With N12, we obtain for monoclinic Zn₂SnAs₃ in Cm (ordered Cm structure) a computed band gap of 0.0 eV. Calculations on Cd3CaO4 in Cmmm (+1% biaxial strain in the (001) plane) with PET-MAD-S 1.6 (machine-learned potential) yield an atomic volume of 13 Å^3/atom. Calculations on trigonal In₅AlP₄As₂ in P3m1 ((11-20)-plane biaxial strain: +3%, cell clamped out of plane) with SevenNet-0+D3(BJ) (machine-learned potential) yield a strain-induced change in total energy of 18.24 meV per atom and a mean biaxial stress (tension positive) of 3.566 GPa. With HSE06 hybrid DFT, we obtain for TlCrIO6 in C2 (spins 120° spiral) a largest single-site spin moment (m_max) of 2.023 Bohr magnetons. With HSE06+D3, we obtain for orthorhombic SnCl₃Br in Pmn2₁ (remark: doubtful: two programs disagree under rev-vdW-DF2) an a-axis length of 8.072 angstrom. With PBE+U, we obtain for monoclinic RbK₂FeF₆ in P2₁/c a largest single-site spin moment (m_max) of 4.430 Bohr magnetons. Calculations on Sr2CoPt3Si4 in P-4m2 with DFT (PBEsol) yield a magnetic moment per atom of 0.1 Bohr magnetons per atom. With vdW-DF-C09, we obtain for Pb2P3O10 in Cm (remark: doubtful: it includes the strain energy of another functional's geometry) an E_form of -1.9 eV/atom. With MACE-MPA-0 (machine-learned potential), we obtain for orthorhombic PbCdSe₂ in Pmc2₁ an atomic volume of 34 Å^3/atom. With r2SCAN meta-GGA, we obtain for trigonal AlB₂NSb₂ in P3m1 an electronic density of states near the Fermi level (within about 0.2 eV) of 0.051 states/eV per atom, a G_Hill of 78.19 GPa, a Young's modulus (Voigt–Reuss–Hill average) of 190.5 GPa, an elastic stiffness coefficient c11 of 236.2 GPa, an elastic stiffness coefficient c12 of 59.83 GPa and an elastic stiffness coefficient c13 of 37.87 GPa. With r²SCAN+rVV10, we obtain for monoclinic ScBi₃Ru₂O₉ in C2/m (pressure: 20 GPa) a magnetic moment per atom of 0.1 Bohr magnetons per atom. When unstrained FeCo2Ge (full-Heusler, Fm-3m) is measured, the saturation moment per atom is 1.385 μB. Calculations on Heusler FeCo2Ge in Fm-3m (-3% biaxial strain in the (110) plane) with DFT-LDA yield a magnetic moment per atom of 1.2 Bohr magnetons per atom. Calculations on tetragonal SrPtGe₃ in I4mm with DFT (PBEsol) yield an electronic density of states near the Fermi level (within about 0.2 eV) of 0.323 states/eV per atom. Calculations on Rb2Na2Au2SbP in Pm with MVS yield a strong optical absorption onset E_onset at 10 μm⁻¹ of 1.723 eV, an optical reflectance for 589 nm light of 27.48 %, an index of refraction at 589 nm of 3.050, a 589 nm extinction coefficient of 0.647, an index of refraction at 193 nm of 1.093 and a 193 nm extinction coefficient of 1.393. Calculations on tetragonal Au₂Mn in I4/mmm with DFT (PBEsol) yield an E_form of -0.1 eV/atom. Calculations on GdYIn2Al4 in P4/mmm with MACE-MPA-0 (machine-learned potential) yield an E_form of -0.4 eV/atom. With PET-OMat-S (machine-learned potential), we obtain for tetragonal LaAg₂Ga₂ in I4/mmm an atomic volume of 22 Å^3/atom. With DFT-LDA, we obtain for rhombohedral In₂Al₅As₄P₃ in R3m a computed smallest valence-to-conduction band gap at the same k-point of 1.022 eV. With HSE06+D3, we obtain for triclinic selenium monosulfide (SeS) in P1 (pressure: 1.5 GPa) a computed band gap of 2.2 eV. With rev-vdW-DF2, we obtain for rhombohedral V₂PSe₂ in R-3m a theoretical density of 5.521 g/cm³, a mean nearest-neighbour (NN) spacing of 2.416 angstrom, an a-axis length of 3.414 angstrom, a c lattice constant of 25.99 angstrom and a mean V-site bond distance (CN = 6) of 2.437 angstrom. With HSE12s, we obtain for cubic LiCu₃ in Pm-3m a polycrystalline P-wave velocity of 4.215 km s⁻¹, an aggregate shear-wave velocity V_S of 2.192 km s⁻¹ and a Debye temperature (elastic) of 315.4 K. With r2SCAN meta-GGA, we obtain for rhombohedral ScCuOSe in R-3m (at the lattice parameters of ScCuOS) a computed smallest valence-to-conduction band gap at the same k-point of 1.579 eV. Calculations on CH4N2Se in P4/nmm (at 1 GPa) with HSE06+D3 yield a computed band gap of 4.8 eV. With HISS, we obtain for rhombohedral Sr₂AsI in R-3m a computed band gap of 2.4 eV.